First-principles data

GGA-PBEsol run on K2Cu2MnCdS4 (#115), 2 + 2 superlattice finished: magnetic moment per atom = 0.50 μB/atom
GGA-PBEsol run on Ta2Ti2Si3Ge (#25), 2 + 2 superlattice finished: DOS within ~0.4 eV of E_F = 0.501 states/eV per atom
HSE06 run on MnCrN2F2 (#35), 2 + 2 superlattice finished: magnetic moment per atom = 0.83 μB/atom
r²SCAN run on iron(II) iodide, sheet finished: DOS within ~0.2 eV of E_F = 0.893 states/eV per atom, spin polarisation in the vicinity of the Fermi level = -100 %, maximum local spin moment = 3.505 Bohr magnetons
GGA-PBE run on TaAsP (#123), 1 + 1 superlattice finished: DOS within ~0.4 eV of E_F = 0.435 states/eV per atom
GGA-PBE run on In2GaN3 (#156) finished: calculated band-gap energy = 0.00 eV
SevenNet-0+D3(BJ) (machine-learned potential) run on alpha-beryllium chloride finished: V/N = 22.0 Å^3/atom [observed: volume = 22.58 Å³/atom (diffraction)]
r²SCAN+rVV10 run on WS2, sheet, two layers, parallel, S over S finished: electron affinity (EA) = 3.92 eV